DFT results

Compound & Space group & Functional & Result & lab value \\
\hline
rhombohedral CsTl$_{3}$F$_{4}$ & No. 160 & DFT-HSE06 & calculated smallest direct gap 3.68 eV & - \\
rhombohedral CuNbBr$_{6}$ & No. 148 & DFT-HSE06 & calculated smallest direct gap 1.40 eV & - \\
orthorhombic LuOBr (lutetium oxybromide) & No. 59 & DFT-r2SCAN & calculated smallest direct gap 5.11 eV & - \\
hexagonal CsMgF$_{3}$ (cesium magnesium fluoride) & No. 194 & DFT-HSE06 & calculated smallest direct gap 8.97 eV & - \\
rhombohedral ZnScGaO$_{4}$ & No. 160 & DFT-HSE06 & calculated smallest direct gap 4.21 eV; calculated density 5.13 g/cm³; formation energy with respect to competing phases 33 meV/atom & - \\
rhombohedral La$_{2}$ZnTiO$_{6}$ (lanthanum zinc titanate) & No. 148 & DFT-HSE06 & calculated smallest direct gap 4.93 eV; calculated density 6.61 g/cm³; formation energy with respect to competing phases 39 meV/atom & La2ZnTiO6 (P21/c): band gap 3.9 eV (powder, diffuse reflectance) \\
monoclinic LiMnO$_{2}$ (lithium manganese(III) oxide) & No. 14 & r2SCAN+U & calculated smallest direct gap 1.68 eV & - \\
orthorhombic SrSi$_{6}$N$_{8}$ & No. 44 & DFT-r2SCAN & calculated smallest direct gap 4.11 eV & - \\
hexagonal Li$_{4}$NbO$_{2}$F$_{3}$ & No. 194 & DFT-HSE06 & calculated smallest direct gap 2.78 eV & - \\
rhombohedral BaBe(BF$_{4}$)F$_{3}$ & No. 160 & DFT-HSE06 & calculated smallest direct gap 9.38 eV & - \\
BaSrThO4 & Pmc21 & DFT-HSE06 & calculated smallest direct gap 4.82 eV & - \\
rhombohedral CdPt(BO$_{3}$)$_{2}$ & No. 148 & DFT-HSE06 & calculated smallest direct gap 4.14 eV & - \\
Cs2NaBi & Cmcm & DFT-PBE & calculated smallest direct gap 0.32 eV & - \\
orthorhombic Li$_{3}$NbO$_{4}$ (lithium orthoniobate) & No. 63 & DFT-r2SCAN & calculated smallest direct gap 5.55 eV & - \\
tetragonal TlAgHgTe$_{2}$ & No. 119 & r2SCAN+rVV10 & calculated smallest direct gap 0.92 eV & - \\
rhombohedral Li$_{7}$MgN$_{3}$ & No. 166 & DFT-HSE06 & calculated smallest direct gap 3.65 eV & - \\
monoclinic Na$_{11}$Mn$_{8}$(AsO$_{4}$)As$_{8}$ & No. 3 & DFT-r2SCAN & calculated smallest direct gap 0.52 eV & - \\
orthorhombic La$_{2}$HgF$_{8}$ & No. 71 & DFT-HSE06 & calculated smallest direct gap 5.68 eV & - \\
Ba3Hf2GeO9 & R-3m & r2SCANh & calculated smallest direct gap 5.04 eV; calculated density 7.77 g/cm³; formation energy with respect to competing phases 16 meV/atom & - \\
CsUO3Cl & P21/m & DFT-HSE06 & calculated smallest direct gap 3.79 eV & - \\
monoclinic CaGe$_{3}$Se$_{4}$ & No. 6 & DFT-HSE06 & calculated smallest direct gap 1.01 eV & - \\
CuMgN & I4/mmm & DFT-HSE06 & calculated smallest direct gap 2.12 eV; calculated density 4.31 g/cm³; formation energy with respect to competing phases 67 meV/atom & - \\
rhombohedral Tl$_{3}$SbSe$_{3}$ & No. 160 & DFT-HSE06 & calculated smallest direct gap 1.48 eV & - \\
CsAs3O6 & P-3m1 & DFT-HSE06 & calculated smallest direct gap 3.80 eV & - \\